Simulation summary

Compound & Space group & Case & Method & Remark & Result & lab value \\
\hline
Hf$_{2}$TiS$_{5}$Se & Cm & - & HSE06 & - & theoretical direct band gap 1.240 eV & - \\
CaSnTe$_{2}$ & P4/mmm & biaxially strained by -4.5% in the (001) plane, cell otherwise fixed & PBEsol & - & theoretical band gap 0.00 eV & - \\
Nb$_{2}$IrCo$_{5}$ & Amm2 & - & r²SCAN & - & electron-phonon resistivity at 300 K 14.2 μΩ-cm & - \\
Cd4N2BrI & R-3m & - & PET-MAD-S 1.6 (machine-learned potential) & - & elastic stiffness constant C$_{11}$ 115.3 GPa; elastic stiffness constant C$_{12}$ 57.71 GPa; elastic stiffness constant C$_{13}$ 48.29 GPa; elastic stiffness constant C$_{33}$ 121.9 GPa; elastic stiffness constant C$_{44}$ -6.41 GPa & - \\
CdHgS$_{2}$ & C2 & (010)-plane biaxial strain: +1.2% & PBEsol & - & theoretical direct band gap 0.789 eV & - \\
SrMg$_{2}$Pt & R3m & - & HSE06 & - & density of electronic states g(E) within roughly 0.2 eV on either side of the Fermi level 0.464 states/eV per atom; mean magnitude of the group velocity on the Fermi surface 6.890 10⁵ m/s & - \\
TiRh$_{2}$Cu & P4/mmm & - & r2SCAN+SOC & - & density of electronic states g(E) within roughly 0.2 eV on either side of the Fermi level 0.892 states/eV per atom; mean magnitude of the group velocity on the Fermi surface 2.754 10⁵ m/s & - \\
SrCd$_{2}$P$_{2}$ & P$\bar{3}$m1 & - & r²SCAN & - & density 5.166 g/cm3; mean NN distance 2.741 angstrom; cell length a 4.361 angstrom; unit-cell parameter c 7.307 angstrom; mean distance between the strontium site and the 6 closest atoms 3.129 angstrom & a = 4.338 Å (powder, Guinier X-ray diffraction) \\
HfMo$_{3}$C$_{4}$ & Cmmm & fixed HfTa$_{3}$C$_{4}$ cell & PBEsol & - & density of electronic states g(E) within roughly 0.2 eV on either side of the Fermi level 0.572 states/eV per atom & - \\
Mo$_{2}$IrRh & P4/mmm & - & LDA & - & average volume per atom 14.2 Å³ per atom & - \\
P$_{2}$S$_{3}$ (diphosphorus trisulfide) & Pnma & - & r2SCAN+D3(BJ) & - & average volume per atom 20.4 Å³ per atom & - \\
VSi4C5 & P3m1 & - & r²SCAN & - & density 3.498 g/cm3; mean NN distance 1.891 angstrom; cell length a 3.086 angstrom; unit-cell parameter c 12.86 angstrom; mean distance between the vanadium site and the 4 closest atoms 1.963 angstrom & - \\
RaPbSeO$_{6}$ & P312 & - & mTASK & - & theoretical band gap 2.73 eV & - \\
anatase titanium(IV) oxide & I4$_{1}$/amd & - & sX-LDA & - & theoretical band gap 3.66 eV & band gap 3.2 eV (anatase) \\
Zr$_{2}$N & P$\bar{3}$m1 & - & r²SCAN & - & bulk resistivity × MFP, basal plane 11.24 10⁻¹⁶ Ω m²; ρ$_{0λ}$ along c 10.13 10⁻¹⁶ Ω m² & - \\
monoclinic Zn3AsClI2 & #6 & - & LDA & - & direction-averaged hole mass m$_{h}$ (harmonic mean) 0.280 m_0 & - \\
NbPtS$_{3}$Se & Pm & - & HSE06+D3(BJ) & - & average volume per atom 18.0 Å³ per atom & - \\
H$_{2}$Ba$_{2}$SOI$_{2}$ & Cm & - & r2SCAN+rVV10 & without LO-TO splitting & highest Γ-point phonon frequency 3524 cm-1 & - \\
Cu$_{2}$GaAlO$_{4}$ & P$\bar{3}$m1 & at 4 GPa & r²SCAN & - & average volume per atom 10.2 Å³ per atom & - \\
BeHgCd$_{2}$S$_{4}$ & R3m & - & PBEsol & - & lowest optical phonon frequency at Γ (imaginary shown as negative) 23.73 cm-1 & - \\
YTiIr$_{2}$Al & I$\bar{4}$m2 & - & HSE06 & - & formation energy from the elements -1.01 eV/atom & - \\
SrPtGe3 & Fmm2 & - & r²SCAN & - & density of electronic states g(E) within roughly 0.4 eV on either side of the Fermi level 0.310 states/eV per atom & - \\
Hf$_{2}$TaS$_{2}$Se$_{4}$ & P3m1 & - & LDA & doubtful: it includes the strain energy of another functional's geometry & formation energy from the elements -1.24 eV/atom & - \\
ScZrRuPt & F$\bar{4}$3m & (001)-plane biaxial strain: -1% & HSE06 & without LO-TO splitting & highest Γ-point phonon frequency 254 cm-1 & - \\